Calculated properties

At the HSE06@PBE level, alpha-Al₂ZnS₄ (-0.8% uniaxial strain along [110]) shows a calculated E_g of 3.34 eV. In the lab, unstrained Al2ZnS4 (Fd-3m) shows a band gap of 3.5 eV (single crystal, 300 K, optical absorption edge). At the GGA-PBE level, CsPt₂Se₃ (cesium platinum selenide) [R3̄m, no. 166] (at 6 GPa) shows a calculated E_g of 0.80 eV. At the GGA-PBEsol level, a two-dimensional crystal of PdPtSe₂S₂ (+0.8% biaxial strain in its plane) (remark: doubtful: the cell may not be fully relaxed) shows an electron affinity χ of 4.46 eV. According to SevenNet-l3i5 (machine-learned potential), ordered Ge₀.₂₅Si₀.₇₅ [Fmm2, no. 42] has a lowest optical phonon frequency at Γ (imaginary shown as negative) of 152.4 cm⁻¹. At the SevenNet-l3i5 (machine-learned potential) level, GaScSi₂O₇ [C2, no. 5] shows a lowest optical phonon frequency at Γ (imaginary shown as negative) of 141.8 cm⁻¹. According to GGA-PBE, ceria (CeO₂) has a lowest optical phonon frequency at Γ (imaginary shown as negative) of 260.4 cm⁻¹. At the GGA-PBE level, NiSb (nickel antimonide) [Fm3̄m, no. 225] shows a ΔH_f of 0.00 eV/atom. In the lab, NiSb (P63/mmc) shows a formation enthalpy of -20 kcal/mol (298 K). At the GGA-PBEsol level, TlSbI₄ [Cmmm, no. 65] (remark: doubtful) shows an average high-frequency dielectric constant of 7.792.